According to r²SCAN+U, CaNi(CO3)2 in R-3 (remark: without scattering by spins) has a κL along a at 300 K (BTE, r2SCAN+U) of 7.32 W/(m K), a b-axis lattice thermal conductivity κl at T = 300 K from Boltzmann transport theory at the r²SCAN+U level of 7.32 W/(m K), a phonon thermal conductivity in the c direction at 300 K from the BTE with r2SCAN+U force constants of 6.06 W/(m K), a largest principal value of the r2SCAN+U BTE lattice thermal conductivity tensor at 300 K of 7.32 W/(m K) and an orientation-averaged κph at 300 K with all elements monoisotopic (Boltzmann transport, r2SCAN with a Hubbard U correction) of 6.94 W/(m K).
According to r²SCAN+U, Ca2 Co1 O6 Ta1 in No. 11 (remark: without scattering by spins) has a κL along a at 300 K (BTE, r2SCAN+U) of 3.78 W/(m K), a b-axis lattice thermal conductivity κl at T = 300 K from Boltzmann transport theory at the r²SCAN+U level of 4.63 W/(m K), a phonon thermal conductivity in the c direction at 300 K from the BTE with r2SCAN+U force constants of 3.57 W/(m K), a largest principal value of the r2SCAN+U BTE lattice thermal conductivity tensor at 300 K of 4.63 W/(m K) and an orientation-averaged κph at 300 K with all elements monoisotopic (Boltzmann transport, r2SCAN with a Hubbard U correction) of 4.00 W/(m K).
At the r²SCAN+U level, NaMnSi2O6 pyroxene (remark: without scattering by spins) shows a κL along a at 300 K (BTE, r2SCAN+U) of 7.00 W/(m K), a b-axis lattice thermal conductivity κl at T = 300 K from Boltzmann transport theory at the r²SCAN+U level of 7.34 W/(m K), a phonon thermal conductivity in the c direction at 300 K from the BTE with r2SCAN+U force constants of 10.24 W/(m K), a largest principal value of the r2SCAN+U BTE lattice thermal conductivity tensor at 300 K of 10.32 W/(m K) and an orientation-averaged κph at 300 K with all elements monoisotopic (Boltzmann transport, r2SCAN with a Hubbard U correction) of 8.03 W/(m K).
At the r²SCAN+U level, chromium(III) fluoride in No. 167 (remark: without scattering by spins) shows a κL along a at 300 K (BTE, r2SCAN+U) of 15.73 W/(m K), a b-axis lattice thermal conductivity κl at T = 300 K from Boltzmann transport theory at the r²SCAN+U level of 15.73 W/(m K), a phonon thermal conductivity in the c direction at 300 K from the BTE with r2SCAN+U force constants of 26.50 W/(m K), a largest principal value of the r2SCAN+U BTE lattice thermal conductivity tensor at 300 K of 26.50 W/(m K) and an orientation-averaged κph at 300 K with all elements monoisotopic (Boltzmann transport, r2SCAN with a Hubbard U correction) of 19.36 W/(m K).
At the r²SCAN+U level, Mn2SiO4 in Pnma (remark: without scattering by spins) shows a κL along a at 300 K (BTE, r2SCAN+U) of 2.36 W/(m K), a b-axis lattice thermal conductivity κl at T = 300 K from Boltzmann transport theory at the r²SCAN+U level of 4.40 W/(m K), a phonon thermal conductivity in the c direction at 300 K from the BTE with r2SCAN+U force constants of 4.80 W/(m K), a largest principal value of the r2SCAN+U BTE lattice thermal conductivity tensor at 300 K of 4.80 W/(m K) and an orientation-averaged κph at 300 K with all elements monoisotopic (Boltzmann transport, r2SCAN with a Hubbard U correction) of 3.88 W/(m K).
According to r²SCAN+U, Ca2 Mo1 O6 Ta1 in No. 11 (remark: without scattering by spins) has a κL along a at 300 K (BTE, r2SCAN+U) of 5.28 W/(m K), a b-axis lattice thermal conductivity κl at T = 300 K from Boltzmann transport theory at the r²SCAN+U level of 5.56 W/(m K), a phonon thermal conductivity in the c direction at 300 K from the BTE with r2SCAN+U force constants of 5.24 W/(m K), a largest principal value of the r2SCAN+U BTE lattice thermal conductivity tensor at 300 K of 5.56 W/(m K) and an orientation-averaged κph at 300 K with all elements monoisotopic (Boltzmann transport, r2SCAN with a Hubbard U correction) of 5.39 W/(m K).
At the r²SCAN+U level, double perovskite LiLa2NbO6 shows a κL along a at 300 K (BTE, r2SCAN+U) of 2.17 W/(m K), a b-axis lattice thermal conductivity κl at T = 300 K from Boltzmann transport theory at the r²SCAN+U level of 1.63 W/(m K), a phonon thermal conductivity in the c direction at 300 K from the BTE with r2SCAN+U force constants of 2.18 W/(m K), a largest principal value of the r2SCAN+U BTE lattice thermal conductivity tensor at 300 K of 2.27 W/(m K), a phonon mean free path at 50% cumulative lattice thermal conductivity at 300 K (BTE, r2SCAN+U) of 18.8 nm and an orientation-averaged κph at 300 K with all elements monoisotopic (Boltzmann transport, r2SCAN with a Hubbard U correction) of 2.02 W/(m K).
At the r²SCAN+U level, Na4Cu3FeO8 in R-3m (remark: without scattering by spins) shows a κL along a at 300 K (BTE, r2SCAN+U) of 17.44 W/(m K), a b-axis lattice thermal conductivity κl at T = 300 K from Boltzmann transport theory at the r²SCAN+U level of 17.44 W/(m K), a phonon thermal conductivity in the c direction at 300 K from the BTE with r2SCAN+U force constants of 9.58 W/(m K), a largest principal value of the r2SCAN+U BTE lattice thermal conductivity tensor at 300 K of 17.44 W/(m K) and an orientation-averaged κph at 300 K with all elements monoisotopic (Boltzmann transport, r2SCAN with a Hubbard U correction) of 14.95 W/(m K).
At the r²SCAN+U level, Cu2 Mo1 O5 in No. 12 (remark: without scattering by spins) shows a κL along a at 300 K (BTE, r2SCAN+U) of 2.24 W/(m K), a b-axis lattice thermal conductivity κl at T = 300 K from Boltzmann transport theory at the r²SCAN+U level of 1.44 W/(m K), a phonon thermal conductivity in the c direction at 300 K from the BTE with r2SCAN+U force constants of 1.31 W/(m K), a largest principal value of the r2SCAN+U BTE lattice thermal conductivity tensor at 300 K of 3.35 W/(m K) and an orientation-averaged κph at 300 K with all elements monoisotopic (Boltzmann transport, r2SCAN with a Hubbard U correction) of 2.00 W/(m K).
According to r²SCAN+U, InMoO4 in Cmmm (remark: without scattering by spins) has a κL along a at 300 K (BTE, r2SCAN+U) of 13.84 W/(m K), a b-axis lattice thermal conductivity κl at T = 300 K from Boltzmann transport theory at the r²SCAN+U level of 9.74 W/(m K), a phonon thermal conductivity in the c direction at 300 K from the BTE with r2SCAN+U force constants of 26.39 W/(m K), a largest principal value of the r2SCAN+U BTE lattice thermal conductivity tensor at 300 K of 26.39 W/(m K) and an orientation-averaged κph at 300 K with all elements monoisotopic (Boltzmann transport, r2SCAN with a Hubbard U correction) of 16.82 W/(m K).
According to r²SCAN+U, Cr1 Cu1 O6 Sb1 in No. 102 (remark: without scattering by spins) has a κL along a at 300 K (BTE, r2SCAN+U) of 13.61 W/(m K), a b-axis lattice thermal conductivity κl at T = 300 K from Boltzmann transport theory at the r²SCAN+U level of 13.61 W/(m K), a phonon thermal conductivity in the c direction at 300 K from the BTE with r2SCAN+U force constants of 15.37 W/(m K), a largest principal value of the r2SCAN+U BTE lattice thermal conductivity tensor at 300 K of 15.37 W/(m K) and an orientation-averaged κph at 300 K with all elements monoisotopic (Boltzmann transport, r2SCAN with a Hubbard U correction) of 14.29 W/(m K).
According to r²SCAN+U, As2 Ba1 Mn2 O9 in No. 5 (remark: without scattering by spins) has a κL along a at 300 K (BTE, r2SCAN+U) of 3.81 W/(m K), a b-axis lattice thermal conductivity κl at T = 300 K from Boltzmann transport theory at the r²SCAN+U level of 2.60 W/(m K), a phonon thermal conductivity in the c direction at 300 K from the BTE with r2SCAN+U force constants of 2.02 W/(m K), a largest principal value of the r2SCAN+U BTE lattice thermal conductivity tensor at 300 K of 3.83 W/(m K) and an orientation-averaged κph at 300 K with all elements monoisotopic (Boltzmann transport, r2SCAN with a Hubbard U correction) of 2.81 W/(m K).
At the r²SCAN+U level, double perovskite Ca2NiWO6 (remark: without scattering by spins) shows a κL along a at 300 K (BTE, r2SCAN+U) of 5.07 W/(m K), a b-axis lattice thermal conductivity κl at T = 300 K from Boltzmann transport theory at the r²SCAN+U level of 4.67 W/(m K), a phonon thermal conductivity in the c direction at 300 K from the BTE with r2SCAN+U force constants of 5.23 W/(m K), a largest principal value of the r2SCAN+U BTE lattice thermal conductivity tensor at 300 K of 5.60 W/(m K) and an orientation-averaged κph at 300 K with all elements monoisotopic (Boltzmann transport, r2SCAN with a Hubbard U correction) of 5.12 W/(m K).
According to r²SCAN+U, Gd2MoO6 in C2/c (remark: without scattering by spins) has a κL along a at 300 K (BTE, r2SCAN+U) of 2.49 W/(m K), a b-axis lattice thermal conductivity κl at T = 300 K from Boltzmann transport theory at the r²SCAN+U level of 2.32 W/(m K), a phonon thermal conductivity in the c direction at 300 K from the BTE with r2SCAN+U force constants of 3.24 W/(m K), a largest principal value of the r2SCAN+U BTE lattice thermal conductivity tensor at 300 K of 3.30 W/(m K) and an orientation-averaged κph at 300 K with all elements monoisotopic (Boltzmann transport, r2SCAN with a Hubbard U correction) of 2.71 W/(m K).
At the r²SCAN+U level, CaLaCoNbO6 in Pc (remark: without scattering by spins) shows a κL along a at 300 K (BTE, r2SCAN+U) of 3.09 W/(m K), a b-axis lattice thermal conductivity κl at T = 300 K from Boltzmann transport theory at the r²SCAN+U level of 2.60 W/(m K), a phonon thermal conductivity in the c direction at 300 K from the BTE with r2SCAN+U force constants of 3.05 W/(m K), a largest principal value of the r2SCAN+U BTE lattice thermal conductivity tensor at 300 K of 3.14 W/(m K) and an orientation-averaged κph at 300 K with all elements monoisotopic (Boltzmann transport, r2SCAN with a Hubbard U correction) of 2.93 W/(m K).
According to r²SCAN+U, B2 Cr1 In1 O6 in No. 148 (remark: without scattering by spins) has a κL along a at 300 K (BTE, r2SCAN+U) of 22.32 W/(m K), a b-axis lattice thermal conductivity κl at T = 300 K from Boltzmann transport theory at the r²SCAN+U level of 22.32 W/(m K), a phonon thermal conductivity in the c direction at 300 K from the BTE with r2SCAN+U force constants of 18.60 W/(m K), a largest principal value of the r2SCAN+U BTE lattice thermal conductivity tensor at 300 K of 22.32 W/(m K) and an orientation-averaged κph at 300 K with all elements monoisotopic (Boltzmann transport, r2SCAN with a Hubbard U correction) of 21.27 W/(m K).
According to r²SCAN+U, Na2Ti3Cl8 in R-3m (remark: without scattering by spins) has a κL along a at 300 K (BTE, r2SCAN+U) of 1.86 W/(m K), a b-axis lattice thermal conductivity κl at T = 300 K from Boltzmann transport theory at the r²SCAN+U level of 1.95 W/(m K), a phonon thermal conductivity in the c direction at 300 K from the BTE with r2SCAN+U force constants of 1.48 W/(m K), a largest principal value of the r2SCAN+U BTE lattice thermal conductivity tensor at 300 K of 1.95 W/(m K) and an orientation-averaged κph at 300 K with all elements monoisotopic (Boltzmann transport, r2SCAN with a Hubbard U correction) of 1.72 W/(m K).
According to r²SCAN+U, Mn1 Na2 O3 in No. 12 (remark: without scattering by spins) has a κL along a at 300 K (BTE, r2SCAN+U) of 12.69 W/(m K), a b-axis lattice thermal conductivity κl at T = 300 K from Boltzmann transport theory at the r²SCAN+U level of 9.81 W/(m K), a phonon thermal conductivity in the c direction at 300 K from the BTE with r2SCAN+U force constants of 7.09 W/(m K), a largest principal value of the r2SCAN+U BTE lattice thermal conductivity tensor at 300 K of 12.76 W/(m K) and an orientation-averaged κph at 300 K with all elements monoisotopic (Boltzmann transport, r2SCAN with a Hubbard U correction) of 9.80 W/(m K).
According to r²SCAN+U, Hf1 O6 V2 in No. 12 (remark: without scattering by spins) has a κL along a at 300 K (BTE, r2SCAN+U) of 5.25 W/(m K), a b-axis lattice thermal conductivity κl at T = 300 K from Boltzmann transport theory at the r²SCAN+U level of 8.86 W/(m K), a phonon thermal conductivity in the c direction at 300 K from the BTE with r2SCAN+U force constants of 7.11 W/(m K), a largest principal value of the r2SCAN+U BTE lattice thermal conductivity tensor at 300 K of 8.86 W/(m K) and an orientation-averaged κph at 300 K with all elements monoisotopic (Boltzmann transport, r2SCAN with a Hubbard U correction) of 6.99 W/(m K).
At the r²SCAN+U level, Ba4Cu2Sc2O9 in Fmmm (remark: without scattering by spins) shows a κL along a at 300 K (BTE, r2SCAN+U) of 3.40 W/(m K), a b-axis lattice thermal conductivity κl at T = 300 K from Boltzmann transport theory at the r²SCAN+U level of 3.44 W/(m K), a phonon thermal conductivity in the c direction at 300 K from the BTE with r2SCAN+U force constants of 2.79 W/(m K), a largest principal value of the r2SCAN+U BTE lattice thermal conductivity tensor at 300 K of 3.44 W/(m K) and an orientation-averaged κph at 300 K with all elements monoisotopic (Boltzmann transport, r2SCAN with a Hubbard U correction) of 3.22 W/(m K).
According to r²SCAN+U, SrV2(PO4)2F2 in P1 (remark: without scattering by spins) has a κL along a at 300 K (BTE, r2SCAN+U) of 3.40 W/(m K), a b-axis lattice thermal conductivity κl at T = 300 K from Boltzmann transport theory at the r²SCAN+U level of 2.75 W/(m K), a phonon thermal conductivity in the c direction at 300 K from the BTE with r2SCAN+U force constants of 2.80 W/(m K), a largest principal value of the r2SCAN+U BTE lattice thermal conductivity tensor at 300 K of 3.45 W/(m K) and an orientation-averaged κph at 300 K with all elements monoisotopic (Boltzmann transport, r2SCAN with a Hubbard U correction) of 2.92 W/(m K).
According to r²SCAN+U, CuCr2O4 in I41/amd (remark: without scattering by spins) has a κL along a at 300 K (BTE, r2SCAN+U) of 6.82 W/(m K), a b-axis lattice thermal conductivity κl at T = 300 K from Boltzmann transport theory at the r²SCAN+U level of 6.82 W/(m K), a phonon thermal conductivity in the c direction at 300 K from the BTE with r2SCAN+U force constants of 6.04 W/(m K), a largest principal value of the r2SCAN+U BTE lattice thermal conductivity tensor at 300 K of 6.82 W/(m K) and an orientation-averaged κph at 300 K with all elements monoisotopic (Boltzmann transport, r2SCAN with a Hubbard U correction) of 6.59 W/(m K).
At the r²SCAN+U level, Sr2Co(SO3)3 in P-1 (remark: without scattering by spins) shows a κL along a at 300 K (BTE, r2SCAN+U) of 1.34 W/(m K), a b-axis lattice thermal conductivity κl at T = 300 K from Boltzmann transport theory at the r²SCAN+U level of 1.03 W/(m K), a phonon thermal conductivity in the c direction at 300 K from the BTE with r2SCAN+U force constants of 1.46 W/(m K), a largest principal value of the r2SCAN+U BTE lattice thermal conductivity tensor at 300 K of 1.55 W/(m K) and an orientation-averaged κph at 300 K with all elements monoisotopic (Boltzmann transport, r2SCAN with a Hubbard U correction) of 1.30 W/(m K).
At the r²SCAN+U level, Au2 Ge1 Ni1 O4 in No. 10 (remark: without scattering by spins) shows a κL along a at 300 K (BTE, r2SCAN+U) of 14.72 W/(m K), a b-axis lattice thermal conductivity κl at T = 300 K from Boltzmann transport theory at the r²SCAN+U level of 18.87 W/(m K), a phonon thermal conductivity in the c direction at 300 K from the BTE with r2SCAN+U force constants of 22.94 W/(m K), a largest principal value of the r2SCAN+U BTE lattice thermal conductivity tensor at 300 K of 23.90 W/(m K) and an orientation-averaged κph at 300 K with all elements monoisotopic (Boltzmann transport, r2SCAN with a Hubbard U correction) of 19.45 W/(m K).
According to r²SCAN+U, Al2V2O7 in C2/c (remark: without scattering by spins) has a κL along a at 300 K (BTE, r2SCAN+U) of 4.91 W/(m K), a b-axis lattice thermal conductivity κl at T = 300 K from Boltzmann transport theory at the r²SCAN+U level of 5.04 W/(m K), a phonon thermal conductivity in the c direction at 300 K from the BTE with r2SCAN+U force constants of 4.57 W/(m K), a largest principal value of the r2SCAN+U BTE lattice thermal conductivity tensor at 300 K of 5.04 W/(m K) and an orientation-averaged κph at 300 K with all elements monoisotopic (Boltzmann transport, r2SCAN with a Hubbard U correction) of 4.80 W/(m K).
According to r²SCAN+U, cuprous chromite in No. 194 (remark: without scattering by spins) has a κL along a at 300 K (BTE, r2SCAN+U) of 64.87 W/(m K), a b-axis lattice thermal conductivity κl at T = 300 K from Boltzmann transport theory at the r²SCAN+U level of 64.87 W/(m K), a phonon thermal conductivity in the c direction at 300 K from the BTE with r2SCAN+U force constants of 79.21 W/(m K), a largest principal value of the r2SCAN+U BTE lattice thermal conductivity tensor at 300 K of 79.21 W/(m K) and an orientation-averaged κph at 300 K with all elements monoisotopic (Boltzmann transport, r2SCAN with a Hubbard U correction) of 71.80 W/(m K). Experimentally, CuCrO2 (R-3m) has a thermal conductivity of 5.5 W/(m K) (polycrystal, 300 K).
At the r²SCAN+U level, CoTi2O5 in Cmcm (remark: without scattering by spins) shows a κL along a at 300 K (BTE, r2SCAN+U) of 9.31 W/(m K), a b-axis lattice thermal conductivity κl at T = 300 K from Boltzmann transport theory at the r²SCAN+U level of 8.50 W/(m K), a phonon thermal conductivity in the c direction at 300 K from the BTE with r2SCAN+U force constants of 8.32 W/(m K), a largest principal value of the r2SCAN+U BTE lattice thermal conductivity tensor at 300 K of 9.31 W/(m K) and an orientation-averaged κph at 300 K with all elements monoisotopic (Boltzmann transport, r2SCAN with a Hubbard U correction) of 8.73 W/(m K). In experiments on CoTi2O5 (Cmcm), the thermal conductivity is 3.045 W/(m K) (polycrystal, 295 K, transient plane source).
According to r²SCAN+U, Cr1 La1 O6 Te1 in No. 163 (remark: without scattering by spins) has a κL along a at 300 K (BTE, r2SCAN+U) of 8.62 W/(m K), a b-axis lattice thermal conductivity κl at T = 300 K from Boltzmann transport theory at the r²SCAN+U level of 8.62 W/(m K), a phonon thermal conductivity in the c direction at 300 K from the BTE with r2SCAN+U force constants of 6.27 W/(m K), a largest principal value of the r2SCAN+U BTE lattice thermal conductivity tensor at 300 K of 8.62 W/(m K) and an orientation-averaged κph at 300 K with all elements monoisotopic (Boltzmann transport, r2SCAN with a Hubbard U correction) of 7.89 W/(m K).
At the r²SCAN+U level, F5 Mn3 O1 in No. 12 (remark: without scattering by spins) shows a κL along a at 300 K (BTE, r2SCAN+U) of 5.23 W/(m K), a b-axis lattice thermal conductivity κl at T = 300 K from Boltzmann transport theory at the r²SCAN+U level of 4.46 W/(m K), a phonon thermal conductivity in the c direction at 300 K from the BTE with r2SCAN+U force constants of 4.36 W/(m K), a largest principal value of the r2SCAN+U BTE lattice thermal conductivity tensor at 300 K of 6.10 W/(m K) and an orientation-averaged κph at 300 K with all elements monoisotopic (Boltzmann transport, r2SCAN with a Hubbard U correction) of 4.90 W/(m K).
According to r²SCAN+U, Mn1 Ni1 O6 Sb2 in No. 15 (remark: without scattering by spins) has a κL along a at 300 K (BTE, r2SCAN+U) of 4.56 W/(m K), a b-axis lattice thermal conductivity κl at T = 300 K from Boltzmann transport theory at the r²SCAN+U level of 4.11 W/(m K), a phonon thermal conductivity in the c direction at 300 K from the BTE with r2SCAN+U force constants of 5.97 W/(m K), a largest principal value of the r2SCAN+U BTE lattice thermal conductivity tensor at 300 K of 6.01 W/(m K) and an orientation-averaged κph at 300 K with all elements monoisotopic (Boltzmann transport, r2SCAN with a Hubbard U correction) of 4.81 W/(m K).
At the r²SCAN+U level, Cr1 O6 Zr2 in No. 2 (remark: without scattering by spins) shows a κL along a at 300 K (BTE, r2SCAN+U) of 10.13 W/(m K), a b-axis lattice thermal conductivity κl at T = 300 K from Boltzmann transport theory at the r²SCAN+U level of 8.06 W/(m K), a phonon thermal conductivity in the c direction at 300 K from the BTE with r2SCAN+U force constants of 8.80 W/(m K), a largest principal value of the r2SCAN+U BTE lattice thermal conductivity tensor at 300 K of 10.31 W/(m K) and an orientation-averaged κph at 300 K with all elements monoisotopic (Boltzmann transport, r2SCAN with a Hubbard U correction) of 8.87 W/(m K).
At the r²SCAN+U level, Ni1 O3 Ta1 in No. 2 (remark: without scattering by spins) shows a κL along a at 300 K (BTE, r2SCAN+U) of 3.44 W/(m K), a b-axis lattice thermal conductivity κl at T = 300 K from Boltzmann transport theory at the r²SCAN+U level of 3.83 W/(m K), a phonon thermal conductivity in the c direction at 300 K from the BTE with r2SCAN+U force constants of 2.96 W/(m K), a largest principal value of the r2SCAN+U BTE lattice thermal conductivity tensor at 300 K of 3.92 W/(m K) and an orientation-averaged κph at 300 K with all elements monoisotopic (Boltzmann transport, r2SCAN with a Hubbard U correction) of 3.41 W/(m K).